formula & space group & case & measured & theory & remark & volume [Å³ per atom] \\
\hline
tetragonal NaMnAs & P4/nmm & - & - & rev-vdW-DF2 & not the ground state & 17.7 \\
PbFCl-type LaSF & - & (001) biaxial strain, ε = +0.5% & unstrained LaSF (P4/nmm): volume = 18.96 Å³/atom (diffraction) & PET-MAD-S 1.6 (machine-learned potential) & - & 19.2 \\
rhombohedral ordered LiLuPdSi$_{0.5}$Ge$_{0.5}$ & R3m & - & - & PET-OMat-S (machine-learned potential) & - & 16.4 \\
L12 Pd$_3$Sn & Pm$\bar{3}$m & (001) biaxial strain, ε = -1% & unstrained Pd3Sn (Pm-3m): volume = 15.71 Å³/atom (diffraction) & PET-OMat-S (machine-learned potential) & - & 16.3 \\
SrRu2Ga5 & Immm & - & - & HSE12s & - & 18.6 \\
monoclinic CsCr$_5$Se$_8$ & C2/m & at 0.5 GPa & - & GGA-PBEsol & - & 21.0 \\
C3H6NSb & C2/c & at 3 GPa & C3H6NSb (C2/c) at ambient pressure: volume = 12.48 Å³/atom (173 K, diffraction) & rVV10 & - & 10.1 \\
trigonal SrRhO$_6$Cl & P312 & - & - & GGA-PBEsol & doubtful: two programs disagree under PBEsol & 12.6 \\
monoclinic VCrB$_2$ & C2/m & - & - & GGA-PBEsol & - & 8.5 \\
Cd4PbTe5 & R-3m & - & - & GGA-PBEsol & - & 28.1 \\
orthorhombic ordered Ga$_{0.25}$Al$_{0.75}$Sb$_{0.25}$P$_{0.25}$As$_{0.5}$ & Imm2 & Imm2 ordered phase, 100% dissimilar pairs & - & HSE & - & 23.8 \\
rhombohedral PbB$_2$ZrO$_6$ & R$\bar{3}$ & at 4 GPa & - & HSE & - & 12.0 \\
rhombohedral C$_3$H$_{12}$GaN & R3m & at 2 GPa & C3H12GaN (R3m) at ambient pressure: volume = 9.78 Å³/atom (150 K, diffraction) & BEEF-vdW & - & 8.9 \\
ZrB & Pnma & - & - & GGA-PBEsol & - & 13.2 \\
tetragonal Cu$_4$Ge & P4/nbm & - & - & HSE & - & 13.8 \\
rhombohedral ordered PbSnSe$_{0.25}$Te$_{1.75}$ & R3m & at 3 GPa & - & GGA-PBEsol & - & 29.9 \\
L12 TiAl$_3$ & - & (001) biaxial strain, ε = -0.75% & - & WC & - & 15.2 \\
Ti5Al3 & I4/mcm & - & - & GGA-PBEsol & - & 16.4 \\
rhombohedral In$_6$O & R$\bar{3}$m & - & - & PET-OMAD-S (machine-learned potential) & - & 30.5 \\
tetragonal ordered Zr$_{0.5}$Ti$_{0.5}$Ir$_2$Cu & P4/mmm & at 2 GPa & - & GGA-PBEsol & - & 14.1 \\
tetragonal SrAu$_2$Ga$_2$ & P4/nmm & - & - & GGA-PBEsol & - & 20.9 \\
monoclinic MgVF$_5$ & C2/c & - & - & HSE & - & 12.1 \\
cubic LiPtNiGa & F$\bar{4}$3m & - & - & r²SCAN & - & 12.5 \\
rhombohedral Rb$_2$KAg$_3$Sb$_2$ & R$\bar{3}$m & (10$\bar{1}$0) biaxial strain, ε = +2% & - & GGA-PBEsol & - & 32.6 \\
triclinic C$_{22}$H$_{14}$ & P$\bar{1}$ & at 0.5 GPa & C22H14 (P-1) at ambient pressure: volume = 9.68 Å³/atom (293 K, diffraction) & SCAN+rVV10 & - & 8.6 \\
Co2B & Fddd & - & Co2B (I4/mcm): volume = 8.85 Å³/atom (diffraction) & GGA-PBEsol & - & 8.4 \\
hexagonal Zr$_3$Pd$_2$NiAl$_3$ & P$\bar{6}$2m & - & - & GGA-PBEsol & - & 16.8 \\
Zr4Te3SeH4I4 & R3m & - & - & r2SCAN+rVV10 & - & 22.6 \\
monoclinic Pd$_4$AuAgSn$_4$ & Pm & - & - & HSE & - & 19.4 \\
delta-Al$_3$Ni$_2$ & P$\bar{3}$m1 & - & - & EAM (force field) & - & 13.4 \\
orthorhombic Mn$_3$AlB$_4$ & Pmmm & (001) biaxial strain, ε = -1% & - & SevenNet-l3i5 (machine-learned potential) & doubtful: it relaxed to a cell whose proportions differ from the given one's by over 8% & 8.5 \\
monoclinic LaYRu$_2$CSi$_2$ & Cm & - & - & r²SCAN & - & 17.9 \\